Simulation summary

Compound, Space group, System, Theory, Remark, Highest zone-center phonon frequency [cm⁻¹], expt.
zinc-blende GaSb, -, (001) in-plane biaxial strain of -0.8%, DFT-PBEsol, "doubtful: differences from other cells or methods may come from unequal k-meshes, smearings or other settings; without LO-TO splitting", 223, "GaSb (F-43m): highest zone-centre phonon 226 cm⁻¹ (by Raman scattering, on a bulk sample)"
Cu₄BeS₅, "R3m, No. 160", -, PET-OMat-S (machine-learned potential), without LO-TO splitting, 513, -